compound & space group & theory & remark & result & experiment \\
\hline
Si$_{2}$CO$_{6}$ & C2 & SevenNet-l3i5 (machine-learned potential) & - & Hill-averaged shear modulus G$_{H}$ 60.59 GPa; Hill-averaged Young's modulus 142.1 GPa & - \\
Sc3InGa2N6 & C2/m & MACE-MPA-0+D3(BJ) (machine-learned potential) & - & Hill-averaged shear modulus G$_{H}$ 119.1 GPa; Hill-averaged Young's modulus 298.5 GPa; frequency of the highest optical mode at Γ in the computed cell 551.1 cm⁻¹ & - \\
Ti$_{3}$NbN$_{4}$ & I4/mmm & PET-OMat-S (machine-learned potential) & - & Hill-averaged shear modulus G$_{H}$ 147.9 GPa; Hill-averaged Young's modulus 376.4 GPa; elastic constant C$_{11}$ 543.6 GPa; elastic constant C$_{12}$ 142.7 GPa; elastic constant C$_{13}$ 140.2 GPa; elastic constant C$_{33}$ 550.6 GPa & - \\
In3GaAl4O12 & R3 & MACE-MPA-0 (machine-learned potential) & - & Hill-averaged shear modulus G$_{H}$ 93.05 GPa; Hill-averaged Young's modulus 237.9 GPa; frequency of the highest optical mode at Γ in the computed cell 673.4 cm⁻¹ & - \\
InGa3SbP3 & R3m & GFN1-xTB (tight binding) & - & Hill-averaged shear modulus G$_{H}$ 28.48 GPa; Hill-averaged Young's modulus 75.15 GPa; frequency of the highest optical mode at Γ in the computed cell 326.6 cm⁻¹; excess enthalpy over a mechanical mixture of P$\bar{4}$3m In$_{4}$SbP$_{3}$ and P$\bar{4}$3m Ga$_{4}$SbP$_{3}$ -117.9 meV atom⁻¹; Hill-averaged Poisson ratio 0.319; empirically estimated Vickers hardness 4.301 GPa & - \\
Pt3NiSi4 & P21/m & SevenNet-0 (machine-learned potential) & - & Hill-averaged shear modulus G$_{H}$ 32.17 GPa; Hill-averaged Young's modulus 90.48 GPa; Hill-averaged Poisson ratio 0.406; longitudinal wave velocity of the polycrystalline aggregate 4.357 km s⁻¹; v$_{t}$ (polycrystal) 1.731 km s⁻¹; Debye temperature Θ$_{D}$ from the average sound velocity 238.8 K & - \\
WGeSi & I4mm & PET-OMat-S (machine-learned potential) & - & Hill-averaged shear modulus G$_{H}$ 138.2 GPa; Hill-averaged Young's modulus 333.1 GPa; elastic constant C$_{11}$ 325.9 GPa; elastic constant C$_{12}$ 136.8 GPa; elastic constant C$_{13}$ 91.96 GPa; elastic constant C$_{33}$ 404.0 GPa & - \\
Ag$_{2}$NiSn & P4/nmm & SevenNet-l3i5 (machine-learned potential) & doubtful: it relaxed to a cell whose proportions differ from the given one's by over 8% & Hill-averaged shear modulus G$_{H}$ 9.29 GPa; Hill-averaged Young's modulus 26.93 GPa; elastic constant C$_{11}$ 119.0 GPa; elastic constant C$_{12}$ 76.79 GPa; elastic constant C$_{13}$ 79.86 GPa; elastic constant C$_{33}$ 96.75 GPa & - \\
molybdic anhydride & Cmcm & PBEsol & - & Hill-averaged shear modulus G$_{H}$ 52.15 GPa; Hill-averaged Young's modulus 135.2 GPa; Hill-averaged Poisson ratio 0.297; longitudinal wave velocity of the polycrystalline aggregate 6.525 km s⁻¹; v$_{t}$ (polycrystal) 3.508 km s⁻¹; Debye temperature Θ$_{D}$ from the average sound velocity 482.7 K & MoO3 (Pnma): Debye temperature 340 K (calorimetric, specific heat) \\
FeGeNi$_{4}$O$_{8}$ & F$\bar{4}$3m & PET-OMat-S (machine-learned potential) & not the ground state & Hill-averaged shear modulus G$_{H}$ 61.24 GPa; Hill-averaged Young's modulus 163.6 GPa; frequency of the highest optical mode at Γ in the computed cell 650.4 cm⁻¹; excess enthalpy over a mechanical mixture of Fd$\bar{3}$m FeNi$_{2}$O$_{4}$ and Fd$\bar{3}$m GeNi$_{2}$O$_{4}$ 9.845 meV atom⁻¹; Hill-averaged Poisson ratio 0.335; longitudinal wave velocity of the polycrystalline aggregate 6.628 km s⁻¹ & - \\
ScInGa2Al4P8 & Pm & PET-OMat-S+D3(BJ) (machine-learned potential) & - & Hill-averaged shear modulus G$_{H}$ 33.40 GPa; Hill-averaged Young's modulus 87.80 GPa; frequency of the highest optical mode at Γ in the computed cell 456.8 cm⁻¹; excess enthalpy over a mechanical mixture of Pm InGaAl$_{2}$P$_{4}$ and Pm ScGaAl$_{2}$P$_{4}$ 0.156 meV atom⁻¹; Hill-averaged Poisson ratio 0.314; longitudinal wave velocity of the polycrystalline aggregate 6.238 km s⁻¹ & - \\
Mg$_{3}$Al$_{2}$O$_{6}$ & R3m & SevenNet-l3i5 (machine-learned potential) & - & Hill-averaged shear modulus G$_{H}$ 53.59 GPa; Hill-averaged Young's modulus 144.2 GPa; elastic constant C$_{11}$ 230.0 GPa; elastic constant C$_{12}$ 146.9 GPa; elastic constant C$_{13}$ 91.97 GPa; elastic constant C$_{33}$ 276.3 GPa & - \\
ordered In$_{0.25}$Al$_{0.625}$Ga$_{0.125}$As & Imm2 & PET-OMat-S (machine-learned potential) & - & Hill-averaged shear modulus G$_{H}$ 34.54 GPa; Hill-averaged Young's modulus 87.12 GPa; frequency of the highest optical mode at Γ in the computed cell 347.8 cm⁻¹; excess enthalpy over a mechanical mixture of Amm2 InGa$_{3}$As$_{4}$ and Amm2 InAl$_{3}$As$_{4}$ -0.098 meV atom⁻¹; Hill-averaged Poisson ratio 0.261; empirically estimated Vickers hardness 5.216 GPa & - \\
Al2InGaN4 & Pm & PBE & - & Hill-averaged shear modulus G$_{H}$ 92.54 GPa; Hill-averaged Young's modulus 234.2 GPa; excess enthalpy over a mechanical mixture of Pm In$_{3}$GaN$_{4}$ and Pm Al$_{3}$GaN$_{4}$ 35.97 meV atom⁻¹; Hill-averaged Poisson ratio 0.265; empirically estimated Vickers hardness 13.97 GPa; longitudinal wave velocity of the polycrystalline aggregate 7.589 km s⁻¹ & - \\
ordered Sn$_{0.25}$Si$_{0.75}$ & P3m1 & PBEsol & - & Hill-averaged shear modulus G$_{H}$ 41.16 GPa; Hill-averaged Young's modulus 104.1 GPa; elastic constant C$_{11}$ 128.5 GPa; elastic constant C$_{12}$ 52.52 GPa; elastic constant C$_{13}$ 32.85 GPa; elastic constant C$_{33}$ 169.1 GPa & - \\
rock-salt lead monosulfide & - & PBE & - & Hill-averaged shear modulus G$_{H}$ 29.68 GPa; Hill-averaged Young's modulus 74.91 GPa; elastic constant C$_{11}$ 122.5 GPa; elastic constant C$_{12}$ 17.50 GPa; elastic constant C$_{44}$ 19.87 GPa; Hill-averaged Poisson ratio 0.262 & shear modulus 32.6 GPa (galena, isotropic mean value for mineral), Young's modulus 68.95 GPa (polycrystal, PECS sintered, resonant ultrasound spectroscopy), C11 127 GPa (rock salt, 300 K), C12 29.8 GPa (galena, single crystal, 298 K), C44 23 GPa (300 K), Poisson's ratio 0.28 (rock salt, ultrasonic sound velocity) \\